When BaF10Sc2Sr (space group C2, #5) is calculated with HSE06 hybrid DFT, the theoretical band gap is 9.0 eV.

We ran GFN1-xTB (tight binding) on wurtzite InN (space group P63mc) (+0.75% biaxial strain in the (0001) plane) and found that its energy relative to the unstrained cell is 0.809 meV/atom and its mean in-plane stress, positive in tension is 0.965 GPa.

We ran HSE06+D3(BJ) on Sn4TeS7 (space group P3m1) (+1.5% biaxial strain in the (0001) plane) and found that its theoretical smallest direct gap is 1.635 eV and its hole mass (harmonic mean over directions) is 0.540 m_e.

We ran r2SCAN meta-GGA on C6Ge3NbTa2 (space group P3m1, #156) and found that its density is 7.839 g/cm³, its mean distance to the nearest neighbour is 2.025 Å, its lattice constant a is 3.291 Å, its lattice constant c is 16.82 Å and its mean distance from the Nb site to its 4 nearest neighbours is 2.079 Å.

We ran PET-OMat-S (machine-learned potential) on MnFe11Ag4Pd2Ni2 (space group I4mm) and found that its lowest optical phonon at the zone centre (negative if imaginary) is 49.34 cm⁻¹.

When Pb6CdSTe6 (space group R3m) (+0.5% biaxial strain in the (0001) plane) is calculated with PET-MAD-S 1.6 (machine-learned potential), the volume is 33 Å³ per atom.

We ran DFT (PBEsol) on Al6CuRu5 (space group Cmmm, #65) and found that its theoretical band gap is 0.0 eV.

We ran PET-OMAD-S (machine-learned potential) on BiGaPt2Zr2 (space group I-42d, #122) and found that its elastic constant C44 is 65.90 GPa, its Poisson's ratio (Hill average) is 0.309, its longitudinal speed of sound in a polycrystal is 4.357 km/s, its transverse speed of sound in a polycrystal is 2.293 km/s and its elastic Debye temperature is 277.0 K.

When MoO12W3 (space group I4mm, #107) (+2% biaxial strain in (110), no Poisson relaxation) is calculated with r2SCAN meta-GGA (remark: doubtful), the electron effective mass is 0.27 electron masses.

We ran r2SCAN meta-GGA on CS14 (space group R-3m) (+3% biaxial strain in the (0001) plane) and found that its electron effective mass is 0.73 electron masses.

When Rb2BaCd2S4 (space group C2/m) (on the lattice of Cs2BaCd2S4) is calculated with HSE06 hybrid DFT (remark: doubtful), the hole mass (harmonic mean over directions) is 1.297 m_e.

We ran DFT-LDA on BaPdSi (space group P2_13, #198) and found that its density of states within about 0.4 eV of the Fermi level is 0.341 states/eV per atom.

When TiV6Mn2 (space group C2/m) is calculated with HSE06 hybrid DFT, the volume is 13 Å³ per atom.

We ran MS1 on As2Ba2Cu (space group Cmc2_1, #36) (remark: doubtful: it includes the strain energy of another functional's geometry) and found that its formation energy is -0.9 eV per atom.

We ran SCAN+rVV10 on Cs4CuKO2S (space group P4/mmm, #123) (remark: doubtful) and found that its hole mass (harmonic mean over directions) is 2.091 m_e.

When CGa4I6O (space group R3m, #160) (under 1 GPa) is calculated with HSE06+D3, the volume is 33 Å³ per atom.

When GeSe (space group P63mc) is calculated with DFT-LDA, the energy relative to the Pmma structure is 42.73 meV/atom.

When HfZrSi4C6 (space group Cm) is calculated with HSE06 hybrid DFT (remark: doubtful: it includes the strain energy of another functional's geometry), the formation energy is -0.1 eV per atom.

We ran HSE12s on InPt6Sb (space group P4/mmm, #123) (same cell size and shape as Ni6InSb) and found that its density of states within about 0.2 eV of the Fermi level is 0.212 states/eV per atom.

When Sr3CaO12 (space group C2) is calculated with GLLB-SC, the electron effective mass is 2.08 electron masses.

When CoNiPd2 (space group P-6m2, #187) is calculated with EAM (force field), the lowest optical phonon at the zone centre (negative if imaginary) is 36.06 cm⁻¹.

When Al6MnPb2 (space group P-62m, #189) is calculated with DFT (PBEsol), the transverse speed of sound in a polycrystal is 1.949 km/s and the elastic Debye temperature is 243.4 K.

When Fe2Pd2Pt3 (space group C2/m, #12) (spiral magnetic structure, 120° turn angle) is calculated with r2SCAN meta-GGA, the largest spin moment on one atom is 3.378 μB and the energy relative to the parallel start is 235.4 meV per Fe atom.

When GaMnTa (space group I4mm, #107) is calculated with HSE06 hybrid DFT, the theoretical band gap is 0.0 eV.

When CaAuP (space group I-4m2) is calculated with r2SCAN meta-GGA, the volume is 21 Å³ per atom. Measurements on CaAuP (P63/mmc) find a volume of 20.47 Å³/atom (diffraction).

We ran HSE06 hybrid DFT on CrF6Pt (space group P-1, #2) (spin-polarized, FM) (remark: doubtful: it includes the strain energy of another functional's geometry) and found that its formation energy is -2.1 eV per atom.

When LaYNi4Ga2 (space group P-6m2) is calculated with SevenNet-0 (machine-learned potential), the elastic constant C44 is 20.06 GPa, the Poisson's ratio (Hill average) is 0.345, the longitudinal speed of sound in a polycrystal is 3.868 km/s, the transverse speed of sound in a polycrystal is 1.880 km/s and the elastic Debye temperature is 242.6 K.

We ran DFT (PBEsol) on Cs2AgBiBr6 (space group Fm-3m) and found that its lattice constant a is 11.19 Å, its density is 5.038 g/cm³, its mean distance to the nearest neighbour is 3.002 Å, its shortest distance from Cs to its first shell of neighbours is 3.956 Å and its longest distance from Cs to its first shell of neighbours is 3.956 Å. In experiments on Cs2AgBiBr6 (Fm-3m), a = 11.25 Å (cubic double perovskite, powder X-ray diffraction).

We ran DFT (PBEsol) on As2CuO6Pt (space group R3, #146) and found that its magnetic moment is 0.1 μB per atom.

We ran HISS on GaHf6NSc (space group P3m1, #156) and found that its volume is 20 Å³ per atom.

When beta-acetonitrile (C2H3N) is calculated with HSE06+D3, the volume is 10 Å³ per atom. In the lab, it shows a volume of 10.74 Å³/atom (206 K, diffraction).

When Co4Ga3Zn (space group P4/mmm, #123) is calculated with HSE06 hybrid DFT, the density of states within about 0.2 eV of the Fermi level is 0.191 states/eV per atom, the shear modulus (Hill average) is 109.3 GPa, the Young's modulus (Hill average) is 276.1 GPa, the elastic constant C11 is 312.5 GPa, the elastic constant C12 is 137.9 GPa and the elastic constant C13 is 134.0 GPa.